Computed values

| crystal | symmetry | functional | remark | result | measured |
|---|---|---|---|---|---|
| chalcopyrite MnGeAs₂ | - | HSEsol | - | cell volume per atom 23.2 Å3/atom | - |
| antifluorite K2O | Fm-3m | DFT (LDA) | - | calculated minimum direct energy gap 2.69 eV | - |
| Rb₂In₂(Te₄O₁₀)(TeO₃)₂ | P1̄, no. 2 | revPBE+D3 | - | cell volume per atom 17.6 Å3/atom | volume = 17.27 Å³/atom (298 K, diffraction) |
| Ni₂NbSn | Fm3̄m, no. 225 | PBE+D3 | - | longitudinal elastic wave velocity 5.07 km s⁻¹; transverse speed of sound 2.11 km s⁻¹; Debye temperature 280 K | Debye temperature = 206 K (Heusler) |
| Hg₇InS₆Cl₅ | P1̄, no. 2 | RPBE | it relaxed far from the starting structure | cell volume per atom 42.8 Å3/atom | volume = 25.02 Å³/atom (293 K, diffraction) |
| TiRh | P4/mmm | OFR2 | - | spin moment at the Ti site 0.00 Bohr magnetons | - |
| Ba₃Sr₂Ti₅O₁₅ | C2/m, no. 12 | revPBE | of the electrons alone, at long wavelengths | RI 2.56; refractive index anisotropy (Δn) 0.00310 | Ba0.6Sr0.4TiO3 (alloy, Pm-3m): refractive index = 2.2 (film, at 790 nm) |
| MnPSe3 | R-3 | revPBE | it relaxed far from the starting structure; in its own antiferromagnetic order | net magnetic moment μ 0.00 Bohr magnetons per atom | - |